Simulation summary

1. CaTiO3 in R-3: HSEsol calculated band gap 5.30 eV [experimental value: CaTiO3 (orthorhombic perovskite, Pnma): band gap = 3.5 eV]
2. cubic CaSnO$_3$, at p = 4 GPa: r2SCAN calculated band gap 2.88 eV [experimental value: CaSnO3 (Pnma) at ambient pressure: optical gap = 4.44 eV (at an unstated temperature)]
3. TiPt3Si4 in Pm, -0.75% biaxial strain in the (001) plane: r2SCAN calculated band gap 0.00 eV
4. LiCrO$_2$ in C2/m: HSE06 calculated band gap 4.67 eV
5. CaSrZr$_2$O$_6$ in Amm2: HSE06@PBE calculated band gap 5.43 eV
6. AgZn in P4/mmm, optimized from a Cmmm geometry: revPBE+D3(BJ) calculated band gap 0.00 eV [experimental value: AgZn (phase not stated): band gap = 0 eV (metallic, no gap)]
7. zinc-blende InP: PBE calculated band gap 0.43 eV [experimental value: band gap = 1.35 eV (sphalerite, at Γ)]
8. W$_3$Mo$_5$ in Cmm2, ε = +3.6% along [100], all other strain components zero: LDA calculated band gap 0.00 eV
9. antifluorite K$_2$ReBr$_6$: revTPSS (remark: not the ground state) calculated band gap 1.07 eV
10. PbSi$_9$ in I-4, [110], [001] shear strain component = +3.6%: HSE06@PBE calculated band gap 0.80 eV
11. NaCrSe$_2$ in C2/m: HSE06 (remark: not the ground state) calculated band gap 1.34 eV
12. anduoite (RuAs$_2$): PBEsol calculated band gap 0.44 eV [experimental value: band gap = 0.8 eV]
13. infinite-layer CaCuO$_2$, (100) plane strained biaxially by -4.5%: PBEsol calculated band gap 0.00 eV [experimental value: unstrained CaCuO2 (P4/mmm): band gap = 1.5 eV]
14. TaNbO$_5$ in P2$_1$/m, -2.4% axial strain in the [010] direction: PBE0@PBE calculated band gap 4.62 eV
15. NiAuSn$_2$ in P-3m1, same cell size and shape as PtAuSn$_2$: BLYP calculated band gap 0.00 eV
16. Sb$_2$O$_3$ in Fd-3m: HSE06@PBE calculated band gap 4.05 eV [experimental value: optical gap = 4.0 eV (roughly, for indirect transitions, at an unstated temperature, by optical measurements)]
17. MgZn$_2$O$_3$ in P3m1: HSE06 calculated band gap 3.04 eV [experimental value: MgZn2O3 (alloy, P63mc): band gap = 3.99 eV (film, optical transmission)]
18. LiAlI$_4$, two-dimensional structure, same cell size and shape as LiFeI$_4$: PBE calculated band gap 1.53 eV
19. TiAgGe in I4/mmm, same cell size and shape as HfAgGe: PBEsol calculated band gap 0.00 eV
20. Sc$_2$InAlN$_4$ in C2/m: LDA calculated band gap 1.49 eV
21. Ti$_3$NiSi$_4$ in Pm: r2SCAN calculated band gap 0.00 eV
22. Al$_2$PAs in R3m, (0001) in-plane biaxial strain of +2.4%, no out-of-plane cell relaxation: HSE06@PBE calculated band gap 2.17 eV
23. TaHfC$_2$ in R-3m: optB88-vdW calculated band gap 0.00 eV
24. La2YTaO7 in Cmmm: HSE06@PBE calculated band gap 4.88 eV
25. GeSi$_2$O$_6$ in C222: r2SCAN calculated band gap 5.27 eV
26. TaTi$_2$Al$_6$ in C222: LAK calculated band gap 0.00 eV
27. Ga$_4$AlP$_5$ in Imm2, (010) plane strained biaxially by -1%: HSE06@PBE calculated band gap 2.19 eV
28. In$_2$Ga$_3$AlAs$_6$ in P3m1, (0001) plane strained biaxially by -0.5%: LDA calculated band gap 0.00 eV
29. InGaN2 in Pmn21: RPBE calculated band gap 0.47 eV [experimental value: In0.5Ga0.5N (alloy, wurtzite, P63mc): band gap = 1.75 eV (film, 295 K, optical absorption)]
30. SrCd$_2$Sb$_2$ in P-3m1, same cell size and shape as BaCd$_2$Sb$_2$: r2SCAN calculated band gap 0.17 eV
31. Mg$_2$ZnSe$_2$S in Cmc2$_1$, same cell size and shape as Mg$_2$CdSe$_2$S: optB88-vdW calculated band gap 2.11 eV
32. Ba$_2$TiZrO$_6$ in P4/mmm, same cell size and shape as Ba$_2$HfZrO$_6$: vdW-DF calculated band gap 2.14 eV [experimental value: unstrained Ba2TiZrO6 (alloy, Pm-3m): band gap = 3.3 eV (diffuse reflectance)]